First-principles data

According to r2SCAN0, Cu8SeO3 [F-43m] has a mean atomic volume of 15 Å³ per atom.

According to r2SCAN+SOC, Zr3TaCN3 [Amm2] has a mean atomic volume of 12 Å³ per atom.

At the DFT-HSE06 level, Be2Zn3Se4Te [R3m] shows a mean atomic volume of 22 Å³ per atom.

At the DFT-HSE06 level, Ag2Zn2AlGaTe6 [P1] shows a mean atomic volume of 30 Å³ per atom.

At the DFT-HSE06 level, InGaAl2P3Sb [Cm] shows a mean atomic volume of 24 Å³ per atom.

At the DFT-PBEsol level, Ir2SbAsSe2 [P2_1] shows a mean atomic volume of 19 Å³ per atom.

At the SevenNet-l3i5+D3(BJ) (machine-learned potential) level, SOBr2 [P2_1/m] shows a mean atomic volume of 27 Å³ per atom.

At the DFT-r2SCAN level, RuW3CN3 [Amm2] shows a mean atomic volume of 10 Å³ per atom.

According to optB88-vdW, Al2Se5 [C2/m] (-2% [010] uniaxial strain) has a mean atomic volume of 25 Å³ per atom.

According to SevenNet-0 (machine-learned potential), Zr3HfN4 [Pmm2] has a mean atomic volume of 12 Å³ per atom.

At the DFT-r2SCAN level, Cd4ZnS4Se [R3m] shows a mean atomic volume of 25 Å³ per atom.

According to PBE0+SOC, AgLiAl2Se4 [I-4] has a mean atomic volume of 24 Å³ per atom.

At the DFT-r2SCAN level, ceria (CeO2) [Fm-3m] (+1.5% biaxial strain in the (111) plane) shows a mean atomic volume of 14 Å³ per atom. Measurements on unstrained CeO2 (Fm-3m) find a volume of 13.20 Å³/atom (diffraction).

According to DFT-r2SCAN, NaGeH [P2_1/m] has a mean atomic volume of 18 Å³ per atom.

At the mBEEF level, AuAg2In [I4/mmm] shows a mean atomic volume of 18 Å³ per atom.

According to DFT-PBEsol, In3Al2P5 [I-4m2] (-1% (001) biaxial strain) has a mean atomic volume of 23 Å³ per atom.

According to DFT-r2SCAN, MgCdSe2 [P-4m2] has a mean atomic volume of 27 Å³ per atom.

At the DFT-r2SCAN level, SrAlF6 [Fm-3m] (+3.6% (001) biaxial strain) shows a mean atomic volume of 20 Å³ per atom.

According to DFT-HSE06, Hf2AlSi2 [Immm] (+0.8% biaxial strain in the (010) plane) has a mean atomic volume of 17 Å³ per atom.

According to PET-OMat-S (machine-learned potential), Sc2Ag3 [I4/mmm] (at 7.5 GPa) has a mean atomic volume of 18 Å³ per atom.

At the HSEsol level, CdRh2 [Fd-3m] shows a mean atomic volume of 16 Å³ per atom.

According to DFT-PBEsol, YHOSe [P2_1/m] (-3% (001) biaxial strain) has a mean atomic volume of 16 Å³ per atom.

At the DFT-HSE06 level, RuN2 [Pnnm] shows a mean atomic volume of 9 Å³ per atom.

At the PBEsol+D3(BJ) level, hexagonal Li3Sb shows a mean atomic volume of 18 Å³ per atom. In experiments on it, the volume is 19.88 Å³/atom (diffraction).